## rhombohedral RbLi2SbBr6 (R-3, rhombohedral), -0.8% biaxial strain in the (0001) plane
vdW-DF-cx results
remark: without LO-TO splitting
top optical phonon: 318 cm⁻¹

## C49 HfSi2 (Cmcm, orthorhombic), +1.5% biaxial strain in the (010) plane
SOGGA results
remark: without LO-TO splitting
top optical phonon: 428 cm⁻¹

## tetragonal TaNbRu4Ni2 (I4/mmm, tetragonal)
PBEsol results
remark: without LO-TO splitting
top optical phonon: 255 cm⁻¹

## rhombohedral Mg2CdHg4S7 (R3m, rhombohedral), +1.5% biaxial strain in the (0001) plane
PBEsol results
remark: without LO-TO splitting
top optical phonon: 363 cm⁻¹

## Sr2LuAsO6 (C2/m)
r2SCAN results
remark: without LO-TO splitting
top optical phonon: 794 cm⁻¹

## L10 FePt, +3% uniaxial strain along [100], other dimensions held
PET-OMat-S (machine-learned potential) results
remark: without LO-TO splitting
top optical phonon: 205 cm⁻¹

## trigonal MgHgZn2Te4 (P3m1, trigonal)
BEEF-vdW results
remark: without LO-TO splitting
top optical phonon: 261 cm⁻¹

## trigonal As2O3 (P31c, trigonal)
HSE06 results
remark: without LO-TO splitting
top optical phonon: 817 cm⁻¹
observed: As2O3 (P21/c): highest zone-centre phonon 814 cm⁻¹ (Raman)

## monoclinic GaAlSSe2 (Cc, monoclinic), -1.5% biaxial strain in the (001) plane
PET-MAD-S 1.6 (machine-learned potential) results
remark: without LO-TO splitting
top optical phonon: 484 cm⁻¹

## monoclinic Au2AgCuIn2 (C2, monoclinic)
HSE06 results
remark: without LO-TO splitting
top optical phonon: 205 cm⁻¹

## monoclinic TiNbSe4 (P2/m, monoclinic), -1% biaxial strain in the (001) plane
HSE06+D3(BJ) results
remark: without LO-TO splitting
top optical phonon: 347 cm⁻¹

## L12 TiCo3 (Pm-3m), -3.6% biaxial strain in the (111) plane
r2SCAN results
remark: doubtful; without LO-TO splitting
top optical phonon: 342 cm⁻¹